Simulation summary

According to r²SCAN+D4, P8S19 (space group No. 146) has a calculated band gap of 2.08 eV.
At the DFT-HSE06 level, Ag2HfSe3 (space group No. 12) shows a calculated least direct gap of 1.38 eV.
According to DFT-r2SCAN, V3AlC (space group No. 221) has a bulk modulus of 176 GPa.
According to DFT-r2SCAN, Na2TcO3 (space group No. 12) has a magnetic moment of 0.00 μB/atom.
At the DFT-PBE level, MgMoO4 (space group F-43m) shows a density of 1.92 g/cm³ and a cohesive energy of 5.71 eV/atom.
At the DFT-r2SCAN level, AgBe2AlO4 (space group P-3m1) shows a magnetic moment of 0.00 μB/atom.
At the r²SCAN+rVV10 level, MoCl3 (space group No. 148) shows a density of 3.64 g/cm³, an energy above competing phases of -88 meV/atom and a cohesive energy of 3.75 eV/atom. In experiments on MoCl3 (α, C2/m), the density is 3.74 g/cm³.
According to DFT-r2SCAN, Mn2Co3Ga (space group No. 164) has a magnetic moment of 0.00 μB/atom.
According to r²SCAN+rVV10, vacancy-ordered double perovskite Cs2HfCl6 has a calculated band gap of 4.59 eV. Experimentally, Cs2HfCl6 (Fm-3m) has an optical gap of 5.6 eV (powder, photoluminescence excitation maximum of the intrinsic 375 nm emission).
At the r²SCAN+U+rVV10 level, Mn3WO6 (space group R3) shows a volume of 11.4 Å³/atom. When Mn3WO6 (R-3) is measured, the volume is 11.96 Å³/atom (diffraction).
At the DFT-PBE level, Si(TeO3)2 (space group No. 14) shows a formation energy of -1.47 eV/atom.
According to DFT-r2SCAN, LaZnSn2 (space group No. 129) has a density of 7.05 g/cm³, an energy above competing phases of 35 meV/atom, a cohesive energy of 3.53 eV/atom and a states at Fermi level of 0.42 per eV per atom.
At the DFT-r2SCAN level, TiTaC2 (space group No. 166) shows a bulk modulus of 298 GPa.
According to DFT-HSE06, TlAlSe2 (space group No. 140) has a calculated band gap of 0.98 eV.
At the DFT-r2SCAN level, KSbSe2 (space group C2/c) shows a magnetic moment of 0.00 μB/atom.
According to HSEsol, WZ AlAs has a volume of 22.6 Å³/atom. As measured, AlAs (F-43m) has a volume of 22.67 Å³/atom (diffraction).
At the DFT-r2SCAN level, LiLuGe (space group P-62m) shows a formation energy of -0.76 eV/atom.
According to DFT-r2SCAN, orthorhombic NaOH has a formation energy of -1.43 eV/atom. In experiments on NaOH (Cmcm), the formation enthalpy is -425.61 kJ/mol (298.15 K).
At the DFT-PBEsol level, K4PbO3 (space group No. 9) shows a density of 3.91 g/cm³.
At the r²SCAN+U level, Co2(PO4)(OH) (space group No. 9) shows a volume of 10.5 Å³/atom.
At the DFT-r2SCAN level, Ca3Gd2Nb5N10 (space group No. 166) shows a states at Fermi level of 0.388 per eV per atom.
According to DFT-PBE, BaCaGd2O5 (space group No. 63) has a calculated band gap of 3.17 eV.
At the PBE+U level, Li2Mn3O7 (space group No. 12) shows a volume of 10.3 Å³/atom.
At the DFT-r2SCAN level, NdAc (space group P4/mmm) shows a density of Nd d states at the Fermi level of 1.1 per eV per Nd atom.